First-principles data

revPBE predicts that hexagonal cadmium telluride has a V/N of 37.1 Å^3/atom. Measurements on CdTe (F-43m) find a volume of 34.01 Å³/atom (diffraction).